{"compound": "PtAg3", "space_group": "I4/mmm, no. 139", "system": "in the PtZn3 lattice", "method": "HSE06", "bulk elastic modulus [GPa]": 293}
{"compound": "AuTaNbSb3", "space_group": "I2_12_12_1, no. 24", "method": "PET-OMat-S (machine-learned potential)", "bulk elastic modulus [GPa]": 119}
{"compound": "SiTe2", "space_group": "Pa-3", "method": "r2SCAN", "bulk elastic modulus [GPa]": 55}
{"compound": "NbCo2Fe", "space_group": "P4/mmm, no. 123", "method": "r2SCAN", "remark": "not the ground state; doubtful: it relaxed to a cell whose proportions differ from the given one's by over 8%", "bulk elastic modulus [GPa]": 187}
{"compound": "C15 LaIr2", "method": "HSE06", "bulk elastic modulus [GPa]": 192}
{"compound": "Ce2TiO6", "space_group": "P-3m1", "method": "MACE-MPA-0 (machine-learned potential)", "bulk elastic modulus [GPa]": 191}
{"compound": "Ag8Ge", "space_group": "I4/mmm, no. 139", "method": "r2SCAN", "bulk elastic modulus [GPa]": 100}
{"compound": "BaMoO4", "space_group": "I4_1/a, no. 88", "system": "16 GPa", "method": "r2SCAN", "bulk elastic modulus [GPa]": 126, "measured": "BaMoO4 (scheelite, I41/a): bulk modulus = 56 GPa (high-pressure synchrotron powder X-ray diffraction)"}
{"compound": "Cd3MgSSe3", "space_group": "P3m1, no. 156", "method": "r2SCAN", "bulk elastic modulus [GPa]": 53}
{"compound": "Nb6Pt7", "space_group": "R-3m", "method": "PET-OMat-S (machine-learned potential)", "bulk elastic modulus [GPa]": 217}
{"compound": "Ti2Co2Ag", "space_group": "P4/mbm, no. 127", "system": "in the Hf2Co2Ag lattice", "method": "r2SCAN", "bulk elastic modulus [GPa]": 74}
{"compound": "Ti6Co5Ir", "space_group": "Immm, no. 71", "method": "MACE-MPA-0 (machine-learned potential)", "bulk elastic modulus [GPa]": 172}
{"compound": "Mg4Pd3Zn", "space_group": "R-3m, no. 166", "method": "HSE06", "bulk elastic modulus [GPa]": 84}
{"compound": "Ba2Cu2Cd2Te5", "space_group": "P1, no. 1", "system": "ordered, space group P1, 59% unlike pairs", "method": "PBEsol", "bulk elastic modulus [GPa]": 33}
{"compound": "Pb2HgS2Te", "space_group": "Cm, no. 8", "method": "PET-MAD-S 1.6 (machine-learned potential)", "bulk elastic modulus [GPa]": 21}
{"compound": "RbZnInCl6", "space_group": "P312", "method": "PBEsol", "bulk elastic modulus [GPa]": 20}
{"compound": "MoCo4Al5", "space_group": "P4/mmm, no. 123", "method": "MACE-MPA-0 (machine-learned potential)", "bulk elastic modulus [GPa]": 173}
{"compound": "CdS", "space_group": "R3m, no. 160", "method": "Stillinger-Weber (force field)", "bulk elastic modulus [GPa]": 61, "measured": "CdS (hexagonal, P63mc): bulk modulus = 61.4 GPa (single crystal, 293 K, Reuss value from single-crystal elastic constants)"}
{"compound": "RbBaCl3", "space_group": "R-3", "method": "PET-OMat-S (machine-learned potential)", "bulk elastic modulus [GPa]": 14}
{"compound": "Y5Ti3Sb8", "space_group": "R-3m", "method": "MACE-MPA-0 (machine-learned potential)", "bulk elastic modulus [GPa]": 63}
{"compound": "Y2Zn2Pb", "space_group": "P4/mbm, no. 127", "method": "r2SCAN", "bulk elastic modulus [GPa]": 68}
{"compound": "Nb3Cr2Mo4", "space_group": "P-3m1", "system": "on the lattice of Nb3W2Mo4", "method": "MACE-MPA-0 (machine-learned potential)", "bulk elastic modulus [GPa]": 172}
{"compound": "α-Ta2C", "space_group": "P-3m1, no. 164", "method": "r2SCAN", "bulk elastic modulus [GPa]": 272}
{"compound": "Mo2Co3Si4", "space_group": "Imm2", "method": "MACE-MPA-0 (machine-learned potential)", "bulk elastic modulus [GPa]": 201}